First-principles data

Formula  Space group  measured  Theory  Remark  Result
LiHgAs  Fddd  -  r2SCAN  -  calculated min. direct gap 0.91 eV; calculated band gap including spin-orbit coupling 0.38 eV
cesium sodium uranium telluride Cs3NaU2Te6  C2/m  -  HSE06  -  calculated min. direct gap 1.96 eV
rubidium protactinium uranium oxide Rb2PaUO6  P4/mmm  -  HSE06  -  calculated min. direct gap 3.81 eV
BaW2O6(TeO3)  Pnma  -  HSE06  -  calculated min. direct gap 4.29 eV; calculated band gap including spin-orbit coupling 4.15 eV; calculated direct gap Eg,dir with spin-orbit coupling included 4.21 eV
Ag4MnGe2S7  Cc  -  HSE06  -  calculated min. direct gap 2.16 eV
C12H17Cl2NO4  P-1  -  HSE06  -  calculated min. direct gap 2.17 eV; calculated band gap including spin-orbit coupling 2.14 eV
potassium cerium dysprosium selenide K2CeDySe4  P2/m  -  HSE06  4f levels left out  calculated min. direct gap 2.81 eV
silver iodide AgI4  P1  -  HSE06  -  calculated min. direct gap 1.97 eV; calculated band gap including spin-orbit coupling 1.49 eV; calculated direct gap Eg,dir with spin-orbit coupling included 1.76 eV
cadmium iron iodide CdFe2I8  C2/m  -  HSE06  -  calculated min. direct gap 2.10 eV; calculated band gap including spin-orbit coupling 1.93 eV
C2H3CuN4  P2_1/c  -  HSE06  -  calculated min. direct gap 4.05 eV; calculated band gap including spin-orbit coupling 4.01 eV
AgGaTeS  Cc  -  GW (G0W0 from r2SCAN)  -  calculated min. direct gap 1.70 eV; QP renormalization factor Z_VBM 0.77; quasi-particle pole strength at the conduction band bottom 0.79; calculated band gap including spin-orbit coupling 1.65 eV; calculated direct gap Eg,dir with spin-orbit coupling included 1.65 eV
cesium silver copper bromide CsAgCu2Br4  I222  -  HSE06  -  calculated min. direct gap 3.91 eV; calculated band gap including spin-orbit coupling 3.32 eV
IrF3  C2/m  -  HSE06  -  calculated min. direct gap 3.96 eV; calculated band gap including spin-orbit coupling 3.67 eV; calculated direct gap Eg,dir with spin-orbit coupling included 3.84 eV
AuSiAs  R3m  -  r2SCAN  -  calculated min. direct gap 1.57 eV; calculated band gap including spin-orbit coupling 0.81 eV
C15H11Cl2NO4  P-1  -  HSE06  -  calculated min. direct gap 2.85 eV; calculated band gap including spin-orbit coupling 2.82 eV
K3BrF2  Immm  -  HSE06  -  calculated min. direct gap 6.03 eV; calculated band gap including spin-orbit coupling 5.96 eV
InGeWO6  P4_2nm  -  r2SCAN+U  -  calculated min. direct gap 2.43 eV; calculated band gap including spin-orbit coupling 2.35 eV
Fr3(HSeO4)(SeO4)  Cm  -  r2SCAN  -  calculated min. direct gap 4.31 eV; calculated band gap including spin-orbit coupling 4.26 eV; calculated direct gap Eg,dir with spin-orbit coupling included 4.31 eV
lithium magnesium phosphide LiMgP  Pnma  LiMgP (F-43m): optical gap 2.43 eV (taken as a direct gap, at an unstated temperature)  HSE06  -  calculated min. direct gap 2.16 eV; calculated band gap including spin-orbit coupling 2.15 eV
Gd4ZrO4Se4  C2/m  -  HSE06  -  calculated min. direct gap 1.86 eV
cesium potassium plutonium bromide Cs2KPuBr5  Cmc2_1  -  r2SCAN+U  -  calculated min. direct gap 0.43 eV; calculated band gap including spin-orbit coupling 0.08 eV
nickel chromium oxide Ni3Cr2O8  C222_1  -  HSE06  -  calculated min. direct gap 1.89 eV
ScPS4  P-1  -  HSE06  -  calculated min. direct gap 2.89 eV; calculated band gap including spin-orbit coupling 2.73 eV
strontium lanthanum copper sulfide SrLaCuS3  Cmcm  SrLaCuS3 (alloy, Pnma): band gap 1.86 eV (diffuse reflectance)  HSE06  -  calculated min. direct gap 2.56 eV; calculated band gap including spin-orbit coupling 2.31 eV
indium gallium chromium chloride In2GaCrCl6  R-3  -  HSE06  -  calculated min. direct gap 2.53 eV
CuInHfTe2S  Cmcm  -  HSE06  -  calculated min. direct gap 0.63 eV; calculated band gap including spin-orbit coupling 0.49 eV; calculated direct gap Eg,dir with spin-orbit coupling included 0.49 eV
Sr2MgSnS5  Cmc21  -  HSE06  -  calculated min. direct gap 1.58 eV; calculated band gap including spin-orbit coupling 1.57 eV; calculated direct gap Eg,dir with spin-orbit coupling included 1.57 eV
Na6VO5Br  F-43m  -  HSE06  -  calculated min. direct gap 4.14 eV; calculated band gap including spin-orbit coupling 4.12 eV
Rb2Mg(TeO3)2  R-3m  -  r2SCAN  -  calculated min. direct gap 4.36 eV; calculated band gap including spin-orbit coupling 4.32 eV
calcium cadmium palladium oxide Ca3Cd3PdO8  R-3m  -  r2SCAN  -  calculated min. direct gap 2.26 eV
C5H10Br2O2  P2_1/c  -  HSE06  -  calculated min. direct gap 6.27 eV; calculated band gap including spin-orbit coupling 6.18 eV
K3CePu2S6  C2/m  -  HSE06  -  calculated min. direct gap 2.53 eV